Calculated properties

1. monoclinic RbNaGe2H6 (Pm): PET-OMat-S (machine-learned potential) (remark: doubtful: it relaxed to a cell whose proportions differ from the given one's by over 8%) formation energy -0.10 eV/atom
2. TiBiTe2 (P-6m2): PBEsol volume 28.1 Å³/atom
3. trigonal MgCd2STe2 (P3m1): WC electron effective mass 0.10 m_e
4. tetragonal KBaSeI (P4/mmm): rMS-RPBEl hole mass (harmonic mean over directions) 0.650 m_e
5. L12 FePd3 (Pm-3m): r2SCAN+rVV10 density of states within about 0.2 eV of the Fermi level 0.580 states/eV per atom, spin polarisation near the Fermi level -52.57 %, largest spin moment on one atom 3.501 μB [lab value: ordered moment = 2.73 μB (ordered AuCu3 type, for Fe)]
6. orthorhombic FrPtH (Cmcm): HSE06 volume 27.9 Å³/atom
7. orthorhombic La2CoRhSi6 (Amm2): LDA calculated band gap 0.00 eV
8. monoclinic RbPBr6 (C2/m): rev-vdW-DF2 (remark: without LO-TO splitting) highest zone-center phonon 327 cm-1
9. cubic Ta2WRu (F-43m): TM volume 16.1 Å³/atom
10. cubic W6SiAs (Pm-3): LAK calculated band gap 0.00 eV
11. monoclinic ScSeF (C2/m), +1.5% equibiaxial strain in (001): GW (G0W0@r2SCAN) calculated smallest direct gap 3.370 eV
12. Al3Ga2PAs4 (Imm2), at 2 GPa: HSE06 (remark: without LO-TO splitting) highest zone-center phonon 439 cm-1